DFT results

beta-NaBH4 [P42/nmc] / r2SCAN / shear modulus (isotropic average) 12.2 GPa / orientation-averaged Young's modulus 31.0 GPa / polycrystalline Poisson's ratio ν 0.268
TlBiS2 [R-3m] / LAK / unit cell dimension a 4.210 angstrom / c-axis lattice parameter 22.797 angstrom; vs experimental value: a = 4.15 Å (rhombohedral, hexagonal axes)
MoPt2-type VPt2 [Immm] / vdW-DF2 / average volume per atom 16 Å3/atom; vs experimental value: volume 14.39 Å³/atom (diffraction)
Cu6Sn5 [C2/c] / vdW-DF2 / unit cell dimension a 11.596 angstrom / lattice constant b 7.674 angstrom / c-axis lattice parameter 10.501 angstrom / angle between the a and c axes 98.30 °; vs experimental value: a = 11.022, b = 7.282, c = 9.827 Å (on the paper's own axes)
LaIr2 [Fd-3m] / r²SCANh / unit cell dimension a 7.683 angstrom; vs experimental value: a = 7.688 Å (C15 Cu2Mg type)
trirutile ZnTa2O6 / revPBE (remark: of the electrons alone, at long wavelengths) / optical refractive index 2.35 / birefringence Δn 0.0772
inverse spinel CuFe2O4 [Imma] / r²SCAN0 / ΔEf -1.7 eV/atom; vs experimental value: CuFe2O4 (phase not stated): formation enthalpy -230.69 kcal/mol (single crystal, 298 K)
EuCd2P2 [P-3m1] / PBE+D3 / average volume per atom 22 Å3/atom
Ag6Mo10O33 [P-1] / r2SCAN / electronic dielectric constant 5.00
rock-salt RbF [Fm-3m] / MS2 / average volume per atom 22 Å3/atom; vs experimental value: volume 22.43 Å³/atom (diffraction)
Ru2VSi [Fm-3m] / r²SCANh / V spin moment 1.01 μB
Sr4V2O4(Se2O5)(SeO3)4 [Fdd2] / r²SCAN+rVV10 / average volume per atom 14 Å3/atom; vs experimental value: volume 14.90 Å³/atom (296 K, diffraction)
clinopyroxene CaFeSi2O6 / LAK / average volume per atom 11 Å3/atom; vs experimental value: volume 11.27 Å³/atom (297 K, diffraction)
MgCr2O4 [Cmcm] / HSE06 (remark: in its own antiferromagnetic order) / total magnetic moment per atom 0.0 Bohr magnetons per atom
Ta4AlC3 [P63/mmc] / r2SCAN / average volume per atom 13 Å3/atom; vs experimental value: volume 12.64 Å³/atom (293 K, diffraction)
Heusler Co2TiSn [Fm-3m] / PET-OMat (a learned potential that was trained on PBE), at its own relaxed structure and not DFT's / ΔEf -0.4 eV/atom; vs experimental value: formation enthalpy -154 kJ/mol, or -0.398 eV/atom (powder, 298 K, high-temperature direct synthesis calorimetry)